PBE run on NbNO (space group I41md) finished: mean atomic volume = 13.3 Å³ per atom; vs expt.: NbNO (P21/c): volume 10.65 Å³/atom (diffraction)
PBEsol run on Al2B4N3P3 (space group Cm) finished: mean atomic volume = 10.4 Å³ per atom
r²SCAN+rVV10 run on YCI (space group C2/m) finished: mean atomic volume = 24.6 Å³ per atom; vs expt.: volume 24.03 Å³/atom (diffraction)
r²SCAN+D4 run on cotunnite-type CaH2 finished: mean atomic volume = 11.7 Å³ per atom; vs expt.: volume 11.98 Å³/atom (diffraction)
PET-OMat-S (machine-learned potential) run on antiperovskite Ni3GaN finished: mean atomic volume = 10.8 Å³ per atom
PBEsol run on Sc2O3 (scandium oxide) (space group R3m) finished: mean atomic volume = 12.0 Å³ per atom; vs expt.: Sc2O3 (Ia-3): volume 11.96 Å³/atom (diffraction)
PET-MAD-S 1.6+D3(BJ) (machine-learned potential) run on CdCl2 (cadmium chloride) (space group R-3m) finished: mean atomic volume = 24.7 Å³ per atom; vs expt.: volume 24.94 Å³/atom (diffraction)
PBEsol run on NaLi3Nb4O12 (sodium lithium niobium oxide) (space group R3) finished: mean atomic volume = 10.9 Å³ per atom
PET-OMat-S (machine-learned potential) run on PdPt2Au2Ag intermetallic (space group Amm2) finished: mean atomic volume = 16.6 Å³ per atom
PBEsol run on alpha-Ga2O3 finished: mean atomic volume = 9.7 Å³ per atom; vs expt.: Ga2O3 (C2/m): volume 10.44 Å³/atom (273 K, diffraction)
PBEsol run on ordered PdGe0.5Si0.5 (space group P21/m) finished: mean atomic volume = 15.2 Å³ per atom
r²SCAN run on HfZr7C5N3 (space group Cm) finished: mean atomic volume = 12.6 Å³ per atom
MACE-MPA-0 (machine-learned potential) run on WPt3 intermetallic (space group I4/mmm) finished: mean atomic volume = 15.5 Å³ per atom
r²SCAN+rVV10 run on TiAsCl (space group P3m1) finished: mean atomic volume = 21.5 Å³ per atom
RPBE+D3 run on In2AlGaO6 (indium aluminum gallium oxide) (space group R3) finished: mean atomic volume = 11.3 Å³ per atom
PBEsol run on B11 TiCu finished: mean atomic volume = 13.9 Å³ per atom; vs expt.: volume 14.22 Å³/atom (diffraction)
LDA run on Ni2SbTe2 (space group P63/mmc) finished: mean atomic volume = 20.0 Å³ per atom; vs expt.: volume 20.75 Å³/atom (diffraction)
PBEsol run on TiVMnFe intermetallic (space group P4mm) finished: mean atomic volume = 11.9 Å³ per atom
PBEsol run on ZnPbNP (space group P3m1) finished: mean atomic volume = 18.8 Å³ per atom
MACE-MPA-0 (machine-learned potential) run on Al finished: mean atomic volume = 16.5 Å³ per atom; vs expt.: volume 16.41 Å³/atom (diffraction)
PBEsol run on HgZnSe2 (space group R3m) finished: mean atomic volume = 25.6 Å³ per atom
PBE+D3(BJ) run on Sn2S3Se (space group Pm) finished: mean atomic volume = 23.2 Å³ per atom
PBEsol run on Zr2WMoAl12 intermetallic (space group Pmmm) finished: mean atomic volume = 15.9 Å³ per atom
PBE+D3(BJ) run on PbSnCl6 (lead tin chloride) (space group C2) finished: mean atomic volume = 31.2 Å³ per atom